compound & symmetry & system & theory & result & measured \\
\hline
trigonal ScGe₂SbTe₅ & P3m1, trigonal & - & PBE & calculated direct band gap 0.395 eV & - \\
cubic MoAl₂ & Fm3̄m, cubic & - & PET-OMat-S (machine-learned potential) & formation energy from the elements 0.45 eV/atom & - \\
B2 RhAl & Pm3̄m, cubic & pressure: 12 GPa & r²SCAN & D(E) averaged from about 0.2 eV below to about 0.2 eV above EF 0.215 states/eV per atom; mean magnitude of the group velocity on the Fermi surface 6.571 10⁵ m/s; m.p. 3292 K & RhAl (Pm-3m) at ambient pressure: melting point = 2333 K (phase-diagram study by thermal analysis) \\
K2NaAlF6 & Fm-3m & +1% biaxial strain in the (110) plane & PBE+D3 & V/N 14.1 Å3/atom & unstrained K2NaAlF6 (Fm-3m): volume = 13.36 Å³/atom (diffraction) \\